First-principles data

Crystal  Symmetry  System  Functional  Calculated band gap [eV]  measured
Ag2In2GeO6  C2/m  -  HISS  2.74  -
AlGeP  P3m1  (11-20) facet, film thickness 5.9 Å  HSEsol  0.00  -
Ta₅WMo₆  Immm  (001) facet, film thickness 6.8 Å  HISS  0.00  -
RhAsP  P21/c  (110) surface, 8.0 Å film  LAK  0.00  -
IrCoPtAl  P4mm  (110) facet, film thickness 5.9 Å  HSE06 hybrid DFT  0.00  -
Sc3SeS2  Immm  (100) surface, 5.5 Å film  r²SCAN+SOC  0.00  -
Cd₂HgO₃  R-3m  (10-10) facet, film thickness 4.9 Å  HSE06 hybrid DFT  0.00  -
GeSi5  P2/c  (010) surface, 10.9 Å film, hydrogen-capped  HISS  2.08  -
fluorite-type AuIn₂  -  (311) facet, film thickness 5.9 Å  DFT-LDA  0.00  bulk AuIn2 (Fm-3m): band gap = 0 eV (a metal, no gap)
MnFeAl  P4/nmm  -  MVS  0.00  -
Sr3In2P4  Pnnm  (001) surface, 8.6 Å film  DFT-LDA  0.70  -
Ba₂CaS₃  Immm  (010) facet, film thickness 12.3 Å  HSE06 hybrid DFT  3.14  -
BaSr  -  (10-10) thin film, ~11 Å thick, outermost Ba replaced by Cs  PBEsol+SOC  0.00  -
TiMnIrZn  -  (110) thin film, ~8 Å thick, outermost Ti replaced by Ta  HISS  0.00  -
MgZn₂N₂  P-3m1  (10-11) facet, film thickness 12.8 Å  r²SCAN+D3(BJ)  0.68  -
VTaNbC₃  I4mm  (110) facet, film thickness 8.7 Å  DFT (PBEsol)  0.00  -
NaPdTl₂F₆  I4/mmm  (100) facet, film thickness 8.9 Å  DFT (PBEsol)  0.00  -
hexagonal diamond Si  P63/mmc  (10-11) surface, 13.2 Å film, hydrogen-capped  HSE12s  1.32  bulk Si (4-layer polytype, P63/mmc): band gap = 1.2 eV (optical transmission)
Y₂Zr₂N₃  C2/m  (001) facet, film thickness 11.1 Å  GAM  0.00  -
BaMgCuAs₂  I-4m2  -  HSE06 hybrid DFT  0.00  -
MnCoPt₂Ni₂  P2/m  -  HSE06 hybrid DFT  0.00  -
Mn₄FePtNi₄  P4/m  -  HSE06 hybrid DFT  0.00  -
AgRh₅Co₆Al₄  Cm  -  HSEsol  0.00  -
AlIn₅Sb₆  P31m  -  PBEsol0  1.45  -